Simulation summary

[r²SCAN] ZrNbC2 [R-3m, rhombohedral]: ρ_ph(300 K) along the best-conducting direction (r2SCAN, SOC-corrected where applicable) = 20.12 μΩ cm
[r2SCAN+rVV10] LiV3O8 [P2_1/m, monoclinic]: K_0 = 74 GPa
[G₀W₀@r2SCAN] ordered Mg0.5Hg0.5Te [R3m, rhombohedral]: onset energy of fast electron-initiated impact ionization (G0W0) = 5.96 eV, calculated G₀W₀ QP energy gap taken as input to the ionization rates = 1.19 eV, G0W0 onset of fast hole-initiated impact ionisation = 3.8 eV, G0W0 electron lifetime at 15 eV above the CBM = 0.55 fs
[time-dependent r2SCAN] Mn2PdS4 [Fd-3m, cubic]: position of the main maximum of −Im(1/ε) in TD-DFT = 22.0 eV
[G₀W₀@r2SCAN, with spin-orbit coupling where it matters, averaged at 300 K, over all directions] YBO3 [R-3c]: direction-averaged hole mass from G0W0 = 2.26 m0
[r2SCAN+U] CdNi2TeO6 [R3, rhombohedral], gap: HSE06, wavelength: 589, thickness: 500: calculated Kane energy at the minimum direct band gap = 0.30 eV
[r²SCAN] LaNi2B2 [C2/c, monoclinic]: net magnetic moment μ = 0.00 Bohr magnetons per atom
[r2SCANh] ordered Sr0.5Ca1.5LaBiO6 [P1, triclinic]: volume = 14.5 Å3/atom
[r2SCAN+U] double perovskite NiMnIn2O6 (010) surface: E_surf = 1.55 J/m^2
[Boltzmann equation in the hybrid HSE06, with Mg's mass set to 65.4] SrMg2Sb2 [P-3m1, trigonal], temperature: 300, mass of: Mg, mass: 65.4: ⟨κ_l⟩ (300 K, BTE, HSE06, one element assigned a different mass) = 3.92 W/(m·K), largest eigenvalue of the κ_l tensor at 300 K (Peierls–Boltzmann equation, HSE06, mass of one species rescaled) = 4.14 W/(m·K), HSE06 Boltzmann-transport lattice thermal conductivity κ_l along the poorest-conducting direction at 300 K after mass substitution on one element = 3.48 W/(m·K), κ_L,max/κ_L,min at 300 K (HSE06 phonon BTE, mass of one element altered) = 1.19, mean lattice thermal conductivity κ_l at 300 K from HSE06 Boltzmann transport, with all elements monoisotopic and one assigned a different mass = 3.98 W/(m·K), average phonon linewidth-to-frequency ratio at 300 K from the HSE06 Boltzmann transport equation with the mass of one element altered = 1.05 %
[r2SCAN+rVV10] Ge4SbTe5 [Immm, orthorhombic]: ω_p,mid/ω_p,max (principal values) = 0.96, solar absorptivity of a planar surface = 21 %, visible light transmittance of a film 200 nm thick = 0.00 %, −ε_1/ε_2 at 555 nm = 1.13, R at 555 nm = 80 %, reflectivity difference ΔR between polarisations at λ = 555 nm = 2 points
[r²SCAN] TaCoGe [Pnma, orthorhombic]: calculated density = 12.56 g/cm3, signed distance to the hull of all other phases (positive above) = 111 meV atom⁻¹, E_coh = 5.88 eV per atom, total DOS at the Fermi energy = 0.22 per eV per atom
[HSE06] TiSnO4 [P-42_1m, tetragonal]: net magnetic moment μ = 0.00 Bohr magnetons per atom
[r²SCAN] Ta2BC [Cmcm, orthorhombic]: shear modulus = 180 GPa, Young modulus = 449 GPa
[HSE06+D3] ReTe2 [P-1, triclinic]: calculated band gap = 0.38 eV
[r²SCAN] wurtz-stannite Cu2MgSiSe4: lattice thermal conductivity along the a axis at 300 K from the Boltzmann transport equation with r2SCAN = 3.70 W/(m·K), r2SCAN lattice thermal conductivity κ_L in the b direction at 300 K from the phonon Boltzmann equation = 3.07 W/(m·K), lattice thermal conductivity κ_L in the c direction at 300 K from the phonon BTE with the r2SCAN functional = 3.71 W/(m·K), MFP below which phonons contribute 50% of κ_lat at 300 K (r²SCAN, BTE) = 129.4 nm, average lattice thermal conductivity κ_L at 300 K without isotope scattering (Boltzmann transport equation, r2SCAN) = 3.54 W/(m·K), four-phonon scattering fraction for heat-carrying modes at 300 K from the Boltzmann transport equation with r2SCAN = 13.7 %
[r²SCAN] V2RuGe [Ama2]: net magnetic moment μ = 0.00 Bohr magnetons per atom
[r²SCAN] Sm5Ir2Bi [I4/mcm, tetragonal] (remark: 4f moments left out): net magnetic moment μ = 0.00 Bohr magnetons per atom
[r2SCAN+rVV10] chalcopyrite ZnGeSb2 [I-42d, tetragonal]: lattice thermal conductivity along the a axis at 300 K from the Boltzmann transport equation with r2SCAN = 16.99 W/(m·K), r2SCAN lattice thermal conductivity κ_L in the b direction at 300 K from the phonon Boltzmann equation = 16.99 W/(m·K), lattice thermal conductivity κ_L in the c direction at 300 K from the phonon BTE with the r2SCAN functional = 16.29 W/(m·K), MFP below which phonons contribute 50% of κ_lat at 300 K (r²SCAN, BTE) = 242.6 nm, average lattice thermal conductivity κ_L at 300 K without isotope scattering (Boltzmann transport equation, r2SCAN) = 17.18 W/(m·K), four-phonon scattering fraction for heat-carrying modes at 300 K from the Boltzmann transport equation with r2SCAN = 14.2 %
[HSE06] Al2SnTe [I-42d, tetragonal]: calculated minimum direct energy gap = 1.71 eV
[r²SCAN] Cu2BeGeSe4 [I-4]: net magnetic moment μ = 0.00 Bohr magnetons per atom
[r2SCAN+rVV10] Ge4Te3Se [R3m]: shear modulus = 26 GPa, Young modulus = 64 GPa
[r2SCAN with independent particles and HSE06's gap, at 589 nm] Nd2CdO2Se2 [P4_2/nmc, tetragonal] (remark: 4f levels left out): birefringence Δn at 589 nm for a photon energy below the direct gap = 0.059, refractive index n at 589 nm (below the direct band gap) = 2.54
[r2SCAN+rVV10] Sc4AsTe3 [Cmmm]: calculated density = 5.50 g/cm3, signed distance to the hull of all other phases (positive above) = 49 meV atom⁻¹, E_coh = 4.82 eV per atom, total DOS at the Fermi energy = 0.54 per eV per atom
[HSE06] rhombohedral Sb2Te3: calculated band gap = 0.26 eV [experiment: band gap = 0.3 eV (300 K)]
[r2SCAN, from the optical spectrum] Pd3Zn [I4/mmm, tetragonal]: intraband plasma frequency = 4.43 eV
[PBEsol] rock-salt BaTe [Fm-3m]: calculated density = 5.26 g/cm3, signed distance to the hull of all other phases (positive above) = -260 meV atom⁻¹ [experiment: density = 5.13 g/cm³ (298 K)]
[r2SCAN's bands fitted to HSE06's (with spin-orbit coupling)] CdAlSbS [Pmn2_1, orthorhombic], temperature: 300, bands: hse06, carriers: holes, doping: 19: energy gap E_g of the band structure used, at the HSE06+SOC level = 1.43 eV
[r²SCAN] A15 V3Au [Pm-3n]: net magnetic moment μ = 0.00 Bohr magnetons per atom
[Boltzmann equation in the hybrid HSE06] beta-NaFeO2-type MgSnN2: coherence fraction κ_C/κ_L at 300 K (HSE06, BTE) = 0.20 %, κ_L anisotropy (max/min) at 300 K from the HSE06 phonon BTE = 1.09, κ_L along the lowest-κ direction at 300 K (HSE06, BTE) = 44.81 W/(m·K), HSE06-BTE average phonon linewidth normalized by frequency at 300 K = 0.36 %, direction-averaged lattice thermal conductivity κ_lat at 300 K from the HSE06 phonon BTE = 46.67 W/(m·K), HSE06 mean lattice thermal conductivity κ_lat at 300 K including boundary scattering in 20 nm grains = 5.7 W/(m·K)
[HSE06] orthorhombic LaGaO3 [Pnma, orthorhombic]: calculated minimum direct energy gap = 5.51 eV [experiment: band gap = 4.4 eV]
[derived from Eliashberg theory (on r2SCAN's linear response, with PBEsol's spin-orbit correction)] HfTaN [P4/nmm]: depairing current density J_d of the defect-free crystal = 33.6 MA/cm²